Computed values

Within DFT (LDA), Sn3TeSe5 [P31m] (remark: doubtful: it includes the strain energy of another functional's geometry) is found to have a formation enthalpy of -0.28 eV/atom.

Within DFT-PBE, Rb4TiPtBr12 [P-3m1] is found to have a formation enthalpy of -1.37 eV/atom.

Within DFT-PBE, Sn₂GeSi₃N₈ [Pm] (remark: doubtful) is found to have a formation enthalpy of -0.32 eV/atom.

Within DFT-PBE, Al₃V₃N₈ [Pm] (remark: doubtful: it includes the strain energy of another functional's geometry) is found to have a formation enthalpy of -0.79 eV/atom.

Within DFT-PBE, Sr₃Ti₂HfO₉ [P4/mmm] is found to have a formation enthalpy of -3.20 eV/atom.

ordered Mo₀.₅W₀.₅Se₂ [P-6m2] was studied in optB88-vdW (remark: doubtful: it includes the strain energy of another functional's geometry), where its formation enthalpy equals -0.59 eV/atom.

TaWSe4 [P-6m2] was studied in rev-vdW-DF2, where its formation enthalpy equals -0.67 eV/atom.

In experiments on CuO (tenorite, C2/c), the formation enthalpy is -157.3 kJ/mol, or -0.8152 eV/atom (298 K). CuO [P42/mmc] was studied in BLYP (remark: doubtful: it includes the strain energy of another functional's geometry), where its formation enthalpy equals -0.64 eV/atom.

Within DFT-PBEsol, TeMoO6 [Pmm2] (remark: doubtful: it includes the strain energy of another functional's geometry) is found to have a formation enthalpy of -1.36 eV/atom.

SrSiAs [R3] was studied in PET-OMAD-S (machine-learned potential), where its formation enthalpy equals -0.49 eV/atom.

In the lab, Li3As (P63/mmc) shows a formation enthalpy of -340 kJ/mol. Within rSCAN, Li3As [P63/mmc] is found to have a formation enthalpy of -0.83 eV/atom.

Within MACE-MPA-0 (machine-learned potential), CrTiCN [P4/mmm] is found to have a formation enthalpy of -0.86 eV/atom.

WNbIr₂Co₄ [Amm2] was studied in PET-OMat-S (machine-learned potential), where its formation enthalpy equals -0.25 eV/atom.

Experiment gives SiC (β, cubic, F-43m) a formation enthalpy of -65.3 kJ/mol (298 K). SiC [P-6m2] was studied in SCAN (remark: doubtful: it includes the strain energy of another functional's geometry), where its formation enthalpy equals -0.14 eV/atom.

Mg2PbSn2S5 [I4/mmm] was studied in DFT-PBE, where its formation enthalpy equals -0.77 eV/atom.

WVS₄ [P-6m2] was studied in DFT-PBE (remark: doubtful: it includes the strain energy of another functional's geometry), where its formation enthalpy equals -1.00 eV/atom.

MgZnAsI [P3m1] was studied in PET-MAD-S 1.6+D3(BJ) (machine-learned potential), where its formation enthalpy equals -0.67 eV/atom.

InAuS3 [C2/c] was studied in DFT-PBE, where its formation enthalpy equals -0.22 eV/atom.

ordered In₀.₅Al₀.₅N [Pmmn] was studied in MACE-MPA-0 (machine-learned potential), where its formation enthalpy equals -0.38 eV/atom.

Sn₃As₄ [P6₃/m] was studied in DFT-PBE, where its formation enthalpy equals 0.17 eV/atom.

In experiments on CaSi (Cmcm), the formation enthalpy is -99.21 kJ/mol (powder, 298 K, Knudsen effusion mass spectrometry and microbalance). CrB-type calcium monosilicide was studied in DFT-PBEsol, where its formation enthalpy equals -0.58 eV/atom.

PbSrPt2O6 [P-6m2] was studied in DFT-r2SCAN, where its formation enthalpy equals -1.20 eV/atom.

SnSeTe [P-3m1] was studied in vdW-DF-cx, where its formation enthalpy equals -0.17 eV/atom.

Within DFT-PBE, BaSrPd₄P₄ [C2/m] is found to have a formation enthalpy of -0.80 eV/atom.

Within DFT-PBE, ordered W₀.₅Mo₀.₅N [P6₃/mmc] is found to have a formation enthalpy of -0.35 eV/atom.

B₄AlNP₄ [R3m] was studied in DFT-PBEsol, where its formation enthalpy equals -0.59 eV/atom.

CrNbS₄ [P-6m2] was studied in rVV10 (remark: doubtful), where its formation enthalpy equals -0.91 eV/atom.

Within DFT-PBEsol, Mg₄GeSnO₈ [P3m1] is found to have a formation enthalpy of -2.28 eV/atom.

VSnS₃Se [P3m1] was studied in PBE+D3(BJ), where its formation enthalpy equals -0.57 eV/atom.

CoAuSi₂As₂ [R3m] was studied in MACE-MPA-0 (machine-learned potential), where its formation enthalpy equals 0.03 eV/atom.

Pt₅NiGe₂Si [Pm] was studied in DFT-PBEsol (remark: doubtful: it includes the strain energy of another functional's geometry), where its formation enthalpy equals -0.47 eV/atom.

Within PET-OMat-S (machine-learned potential), AgCuIn₂Se₄ [Ama2] is found to have a formation enthalpy of -0.39 eV/atom.